With SevenNet-0 (machine-learned potential), we obtain for Ni2Pt2GeSi3 [Pm] a ΔH_f of -0.5 eV/atom.

With PBEsol, we obtain for cubic HfZrSrBaO6 [F-43m] an average volume per atom of 14 A^3/atom.

With PBEsol, we obtain for monoclinic CuCoZr2 [Pm] a lowest optical-branch frequency at the BZ center (negative for an imaginary mode) of 119.2 cm⁻¹.

With SCAN, we obtain for hexagonal V2Ti3Ge3 [P63/mcm] (uniaxial strain ε = -0.8% along [0001]) an electronic density of states near the Fermi level (within about 0.4 eV) of 0.666 states/eV per atom.

Calculations on orthorhombic Fe2LuSrO5 [Pmma] with PBE+U yield a magnetization M of 0.0 μB/atom.

Calculations on trigonal NiPdGe [P3m1] (under biaxial strain of +1.6% in the (0001) plane, other dimensions fixed) with MACE-MPA-0 (machine-learned potential) yield an E_strain of 7.735 meV atom⁻¹ and an avg. in-plane stress (+ = tension) of 5.157 GPa.

With PBEsol, we obtain for L12 Pt3Zn [Pm-3m] (+1% uniaxial strain along [001]) (remark: doubtful) a Fermi-surface average of v_F of 4.068 10⁵ m/s.

Calculations on trigonal Al10MoW [P312] ((0001) in-plane biaxial strain of -1%) with EAM (force field) yield an average volume per atom of 17 A^3/atom.

Calculations on cubic Al2Ni [Fm-3m] with PBEsol yield a density of 4.189 g/cm^3, an average nearest-neighbor distance of 2.439 Å, a lattice parameter a of 5.632 Å and an average distance from the Ni site to its 8 nearest neighbors of 2.439 Å.

Calculations on Sc3Al2InN6 [P-1] (P-1 order with 43% unlike pairs) with r2SCAN yield a density of 5.000 g/cm^3, an average nearest-neighbor distance of 2.099 Å, a lattice parameter a of 5.381 Å, a unit-cell edge length b of 6.913 Å and a lattice parameter c of 7.631 Å.

With LDA, we obtain for trigonal Sn6CuAg5 [P-3m1] a calculated energy band gap of 0.0 eV.

In experiments on SiS2 (I-42d), the volume is 21.34 Å³/atom (diffraction). With CHGNet 0.3.0 (machine-learned potential), we obtain for hexagonal SiS2 (silicon disulfide) [P6222] an average volume per atom of 30 A^3/atom.